formula  system  experiment  functional  atomic volume [Å^3/atom]
lithium niobite (LiNbO2)  -0.5% biaxial strain in the (0001) plane  unstrained LiNbO2 (P63/mmc): volume = 9.66 Å³/atom (diffraction)  MACE-MPA-0 (machine-learned potential)  10.1